{"formula": "Sr₃FeMoO₇", "sg": "I4mm", "xc": "r2SCAN+U", "volume [Å³/atom]": 13}
{"formula": "ScHfSb", "sg": "P4/nmm", "xc": "r²SCAN", "volume [Å³/atom]": 23}
{"formula": "LaSc4Te6", "sg": "Cmcm", "xc": "r²SCAN", "volume [Å³/atom]": 28}
{"formula": "ScNbRu₂", "sg": "Fm-3m", "xc": "r²SCAN", "volume [Å³/atom]": 16}
{"formula": "α-PbO2-type SnO2", "sg": "Pbcn", "xc": "r²SCAN", "volume [Å³/atom]": 12, "measured": "SnO2 (P42/mnm): volume = 11.97 Å³/atom (diffraction)"}
{"formula": "O3-NaScO₂", "xc": "HSE", "volume [Å³/atom]": 12, "measured": "volume = 11.77 Å³/atom (diffraction)"}
{"formula": "HoBi(AsO₄)₂", "sg": "I-4m2", "xc": "HSE", "volume [Å³/atom]": 14}
{"formula": "InRuO₄", "sg": "P2₁/c", "xc": "r²SCAN", "volume [Å³/atom]": 12}
{"formula": "ordered CuAlSe₁.₅S₀.₅", "sg": "C2", "xc": "HSE", "volume [Å³/atom]": 21}
{"formula": "MgCoF₆", "sg": "R-3", "xc": "r²SCAN", "volume [Å³/atom]": 12}
{"formula": "Ba2AuTaO6", "sg": "P21/m", "xc": "r²SCAN", "volume [Å³/atom]": 15}
{"formula": "LiMgInO3", "sg": "Imm2", "xc": "r2SCAN+rVV10", "volume [Å³/atom]": 10}
{"formula": "fresnoite-type Tl₂V₃O₈", "xc": "r2SCAN+U", "volume [Å³/atom]": 17}
{"formula": "Ag₂VO₂(PO₄)", "sg": "C2/m", "xc": "r2SCAN+rVV10", "volume [Å³/atom]": 12, "measured": "volume = 12.33 Å³/atom (diffraction)"}
{"formula": "Fe₄(PO₄)₃", "sg": "Cc", "xc": "r2SCAN+U", "volume [Å³/atom]": 12}
{"formula": "LiSnCl₃", "sg": "R3c", "xc": "r²SCAN", "volume [Å³/atom]": 26}